Calculated properties

NbVTaCN$_2$ (Amm2, no. 38), 2:2 superlattice by PET-MAD-S 1.6 (machine-learned potential) → energy of formation -0.91 eV per atom
ordered NiSi$_{0.25}$Ge$_{0.75}$ (Pm, no. 6) by r2SCAN meta-GGA → energy of formation -0.31 eV per atom
Ti2MoWC2 (P3m1), 2 + 2 superlattice by DFT (PBEsol) → energy of formation -0.51 eV per atom
TaTiSiGe (Pmm2, no. 25) by RPBE (remark: doubtful: it includes the strain energy of another functional's geometry) → energy of formation -0.29 eV per atom
intermetallic RuRhCo$_2$ (P3m1, no. 156) by SCAN (remark: doubtful: it includes the strain energy of another functional's geometry) → energy of formation 0.10 eV per atom
Si3Ge3Sn2 (Pc), 2 + 2 superlattice by r2SCAN meta-GGA → energy of formation 0.12 eV per atom
Cd$_2$Mn$_2$AsPI$_2$ (P3m1, no. 156), 1:1 superlattice by MACE-MPA-0 (machine-learned potential) → energy of formation -0.12 eV per atom
intermetallic MgNb$_3$ (Pm$\bar{3}$n, no. 223) by DFT (PBE) (remark: doubtful: it includes the strain energy of another functional's geometry) → energy of formation 0.26 eV per atom
niobium aluminum gallium carbide (Nb$_4$AlGaC$_2$) (P$\bar{6}$m2, no. 187), 3:3 superlattice by DFT (PBE) → energy of formation -0.60 eV per atom
Fe2Co2NiPt (P4mm), 1 + 1 superlattice by DFT (PBE) (remark: doubtful: it includes the strain energy of another functional's geometry) → energy of formation -0.01 eV per atom
Al$_2$GaTiSb$_2$As$_2$ (Pmm2, no. 25), 4:4 superlattice by r2SCAN meta-GGA (remark: doubtful: it includes the strain energy of another functional's geometry) → energy of formation -0.30 eV per atom
NbTaNaKO$_6$ (R3, no. 146), 2:2 superlattice by DFT (PBE) → energy of formation -2.60 eV per atom
Sn3Si (P-4m2) by DFT (PBE) (remark: doubtful: it includes the strain energy of another functional's geometry) → energy of formation 0.12 eV per atom
magnesium thallium hydride (MgTlH$_3$) (Pm$\bar{3}$m, no. 221) by DFT (PBE) → energy of formation 0.07 eV per atom
NaLiBi2Te4 (Pmma), 2 + 2 superlattice by DFT (PBEsol) (remark: doubtful: differences from other cells or methods may come from unequal k-meshes, smearings or other settings) → energy of formation -0.46 eV per atom
CuAu-ordered InCuS$_2$ by r²SCAN+D4 (remark: doubtful: it includes the strain energy of another functional's geometry) → energy of formation -0.68 eV per atom [expt.: InCuS2 (I-42d): formation enthalpy -221.7 kJ/mol]